Calculated properties

[PBE+D3] LuTe (space group Fm-3m), on the lattice of LuSe: electronic density of states near the Fermi level (within about 0.2 eV) = 0.408 states/eV per atom, average electron speed at the Fermi level = 10.00 10⁵ m/s
[PBE] TaNbV2O10 (space group Pm), +0.5% biaxial strain in the (100) plane: calculated min. direct gap = 1.721 eV
[PET-MAD-S 1.6 (machine-learned potential)] La3ScC (space group Pm-3m): polycrystalline longitudinal sound velocity = 3.462 km/s, transverse sound velocity vt of the polycrystalline aggregate = 1.913 km/s, elastic Debye temperature θD = 205.7 K
[r2SCAN+rVV10] MoSSe, 2D sheet (remark: doubtful): VBM depth below vacuum = 6.2 eV
[PBE] Ni2Ge (space group P6_3/mmc), biaxial ε∥ = -1%, (0001) plane: electronic density of states near the Fermi level (within about 0.2 eV) = 0.624 states/eV per atom, strain energy = 3.339 meV atom⁻¹, average in-plane stress (σxx + σyy)/2 (tensile > 0) = -4.148 GPa
[PBEsol] ZrMoN2 (space group P-3m1): lattice constant a = 2.935 angstrom, length of lattice vector c = 5.804 angstrom, mass per unit volume = 8.254 g/cm3, nearest-neighbor distance averaged over all atoms = 2.205 angstrom, distance from nitrogen to the closest atom in its first coordination shell = 2.178 angstrom, maximum distance from N to its first-shell neighbors = 2.285 angstrom
[GFN1-xTB (tight binding)] GaP (space group R-3m): average volume per atom = 24 Å³ per atom; vs experimental value: GaP (F-43m): volume 20.24 Å³/atom (diffraction)
[EAM (force field)] hcp Ni (remark: without LO-TO splitting): maximum zone-center phonon frequency (no LO-TO splitting) = 309 cm-1